First-principles data

body-centered cubic phosphorus by rev-vdW-DF2 -> average volume per atom 14 Å^3/atom [measured: P (Cmce): volume 19.03 Å³/atom (293 K, diffraction)]
CaAgTeF (space group P4/nmm), +0.5% uniaxial strain along [001] by AM05 -> conduction-band effective mass 0.21 m0
Cd5S2SeTe2 (space group I4mm) by PET-MAD-S 1.6 (machine-learned potential) -> bulk modulus B0 48 GPa
TaNiTe5 (space group Cmcm) by hybrid DFT (HSE06) -> computed VBM–CBM gap 0.0 eV